Computed values

CdP4 [P21/c], (010) surface, 5.1 Å film by revPBE+D3(BJ) (remark: doubtful: it includes the strain energy of another functional's geometry) => surface energy 1.3 J/m2
CrB-type NbB(0 0 1) surface, 7.9 Å film by MACE-MPA-0 (machine-learned potential) => surface energy 2.9 J/m2
ZrWTi2C4 [R-3m], (11-20) surface, 4.7 Å film by PBEsol => surface energy 3.5 J/m2
monoclinic SnGe<sub>2</sub>O<sub>6</sub> [C2] by PBEsol => density 4.524 g/cm³, mean distance to the nearest neighbour 1.775 Å, lattice constant a 9.109 Å, lattice constant b 4.940 Å, lattice constant c 5.872 Å, β of the conventional cell 90.06 °
trigonal BAlAsSb(11-20) surface [P3m1], 5.6 Å film by LDA => electron affinity 4.2 eV
PtNiSi2 [Pmc21], (110) surface, 9.0 Å film by PBE => surface energy 1.3 J/m2
Mg4AlSb [R-3m], neutral Mg interstitial, 24-atom cell by PBEsol (remark: doubtful) => density of states within about 0.4 eV of the Fermi level 0.273 states/eV per atom
GaSe, sheet by PBE => calculated widest gap near the Fermi level 1.787 eV, calculated gap between filled and empty levels 1.787 eV
tetragonal SiGeC<sub>2</sub> [P-4m2], V<sub>C</sub> (q = 0) defect (next to 4 Ge), 32-atom cell, from the pure elements by PBEsol => formation energy 2.2 eV
Rh3Si2 [P-3m1], (0001) surface, 10.1 Å film by revPBE (remark: doubtful: it includes the strain energy of another functional's geometry) => surface energy 1.6 J/m2
monoclinic ZrPtS<sub>2</sub>Se<sub>2</sub> [Pm] by PBE+D3(BJ) (remark: without LO-TO splitting) => highest zone-center phonon frequency 392 cm-1
orthorhombic VW<sub>2</sub>Si<sub>6</sub> [Fmmm] by SevenNet-0 (machine-learned potential) => lowest optical phonon at the zone centre (negative if imaginary) 81.45 cm⁻¹
orthorhombic In<sub>3</sub>NAs<sub>2</sub> [Imm2] by PET-OMAD-S (machine-learned potential) => volume 23 Å³/atom
hexagonal InGaS<sub>2</sub> [P6<sub>3</sub>mc] by PET-OMat-S+D3(BJ) (machine-learned potential) => volume 24 Å³/atom
GeSi5 [P3m1] by WC (remark: doubtful: it includes the strain energy of another functional's geometry) => formation energy 0.0 eV/atom
InAlNSb [P3m1], (11-20) surface, 7.9 Å film by r²SCAN+SOC (remark: doubtful: it includes the strain energy of another functional's geometry) => surface energy 0.2 J/m2
InGaAlAs3 [Imm2], (010) surface, 8.2 Å film by PBE0@PBE => ionization energy 5.7 eV
NaScPd2 [P4/mmm] by PBE => density of states within about 0.2 eV of the Fermi level 0.356 states/eV per atom, mean Fermi velocity 5.527 10⁵ m/s, shear modulus (Hill average) 21.97 GPa, Young's modulus (Hill average) 57.44 GPa, elastic constant C11 76.01 GPa, elastic constant C12 43.36 GPa
FeSe [P4/nmm], sheet, 1 layer by revPBE (remark: doubtful) => density of states within about 0.2 eV of the Fermi level 0.717 states/eV per atom
trigonal Hf<sub>3</sub>ZrS<sub>8</sub> [P-3m1], 2D sheet, 2 layers by PBE0@PBE => calculated smallest direct gap 2.687 eV
chalcopyrite BeSnP<sub>2</sub>(1 1 0) surface, 5.7 Å film by HSE06@PBE => calculated smallest direct gap 1.009 eV
trigonal Ga<sub>4</sub>TeSe<sub>2</sub>S [P3m1], Te<sub>Ga</sub> (q = 0) defect (site 2 of 4), 32-atom cell by PBE+D3(BJ) => net spin moment of the cell 1 μB, largest spin moment on one atom 0.196 μB
hexagonal PtO<sub>2</sub> [P6<sub>3</sub>mc], 2D sheet, 4 layers by PBE+D3(BJ) => calculated band gap 1.4 eV; vs experiment: PtO2 (P-3m1): band gap 1.3 eV (film, optical)
MnFeB<sub>2</sub>, (100) thin film, about 7 Å thick (on the ordered crystal's own axes), with Ru for the outermost Fe by r2SCAN => density of states within about 0.2 eV of the Fermi level 0.395 states/eV per atom, spin polarisation near the Fermi level -23.21 %, largest spin moment on one atom 2.869 μB
trigonal InGaPSb [P3m1], Ge<sub>In</sub> defect, 1 in 9 by PBEsol => lattice constant a 4.208 Å, lattice constant c 6.996 Å, mean distance from the doped site to its 4 nearest neighbours 2.548 Å, change in volume per atom -0.595 %
NiFe [R-3m] by PBEsol => density of states within about 0.2 eV of the Fermi level 0.847 states/eV per atom, mean Fermi velocity 3.674 10⁵ m/s, spin polarisation near the Fermi level -52.13 %, largest spin moment on one atom 2.483 μB; vs experiment: Fe0.5Ni0.5 (alloy, Fm-3m): ordered moment 2.54 μB (single crystal, for Fe, 300 K, disordered, neutron scattering)
rhombohedral LaCo<sub>2</sub>Ge [R-3m] by LDA => elastic constant C33 151.9 GPa, elastic constant C44 23.28 GPa, Poisson's ratio (Hill average) 0.335, longitudinal speed of sound in a polycrystal 4.568 km/s, transverse speed of sound in a polycrystal 2.276 km/s, elastic Debye temperature 296.6 K
MgCu2 [Fd-3m], neutral Cu vacancy, 24-atom cell by r2SCAN => mean outward shift of the defect site's first shell of neighbours -0.043 Å, largest shift of a host atom 0.043 Å
aurostibite (AuSb<sub>2</sub>) by PBE => density of states within about 0.4 eV of the Fermi level 0.428 states/eV per atom
orthorhombic TiSnO<sub>4</sub>(0 1 0) surface [Cmmm], 13.3 Å film by r2SCAN => ionization energy 7.7 eV
monoclinic InGaO<sub>3</sub>(1 0 0) surface [C2/m], 12.7 Å film by PBEsol => surface energy 0.5 J/m2
trigonal Hf<sub>2</sub>TiN<sub>3</sub> [P-3m1], V<sub>Hf</sub> (q = 0) defect (site 1 of 2), 48-atom cell, from the pure elements by PET-MAD-S 1.6 (machine-learned potential) => formation energy 2.0 eV